Calculated properties

Compound	Symmetry	System	Theory	Remark	Result	measured
Cd2Zn6S5Se3	P3m1	+0.5% (11-20) biaxial strain	MACE-MPA-0 (machine-learned potential)	-	energy relative to the unstrained cell 0.368 meV/atom; mean in-plane stress, positive in tension 0.515 GPa	-
HfZrO4	Pc	+0.5% biaxial strain in the (010) plane	r2SCAN	without LO-TO splitting	highest zone-center phonon 759 cm-1	-
HfSn3Se6S2	-	ultrathin sheet, biaxially strained in plane by +1.5%	PBEsol	-	energy relative to the unstrained cell 3.864 meV/atom; mean in-plane stress, positive in tension 1.084 N/m	-
InGaTe2	P4/mmm	-	PBEsol	-	volume 27.0 Å³/atom	-
VTaGe2	R-3m	-	PBE	-	density 9.129 g/cm³; mean distance to the nearest neighbour 2.554 Å; lattice constant a 3.672 Å; lattice constant c 17.62 Å; mean distance from the Ge site to its 6 nearest neighbours 2.580 Å	-
vacancy-ordered double perovskite Cs2TeCl6	-	-2% (001) biaxial strain	PBEsol	-	lowest optical phonon at the zone centre (negative if imaginary) 40.85 cm⁻¹; mean electronic relative permittivity 3.474; long-wavelength refractive index (mean over directions) 1.864; birefringence (extraordinary less ordinary index) -0.003	-
PdPtTe2	P-3m1	+2.4% uniaxial strain along [1-100], other dimensions held	PBEsol	-	density of states within about 0.2 eV of the Fermi level 0.530 states/eV per atom; energy relative to the unstrained cell 5.410 meV/atom; uniaxial stress, positive in tension 3.539 GPa	-
TaNbCN	P-6	-	PET-OMat-S (machine-learned potential)	-	lowest optical phonon at the zone centre (negative if imaginary) 138.9 cm⁻¹	-
InScS3	-	ultrathin sheet, with the lattice vectors of BiScS3	PBEsol	-	electron affinity 5.85 eV	-
Si	Cmcm	-	LDA	-	volume 15.4 Å³/atom	Si (Fd-3m): volume 20.02 Å³/atom (298 K, diffraction)
Mn2SeTe	P2/m	-	vdW-DF-cx	-	largest spin moment on one atom 4.098 μB	-
27R-SiC	R3m	+2.4% biaxial strain in the (0001) plane	PBEsol	-	electron effective mass 0.38 m_e	unstrained SiC (phase not stated): electron mass 0.6 m_e
MoSn3S8	R-3m	-	PET-OMat-S (machine-learned potential)	not the ground state	volume 24.3 Å³/atom	-
In3Al3PSb5	P3m1	-	LDA	-	volume 29.6 Å³/atom	-
ScN	P6_3/mmc	+2.25% [0001]/[1-100] shear strain	LDA	doubtful: the gap is so narrow that the bands may be inverted	hole mass (harmonic mean over directions) 0.328 m_e	-
GeSiO4	Cmmm	-	GW (G0W0 from PBE)	-	calculated band gap 5.17 eV	-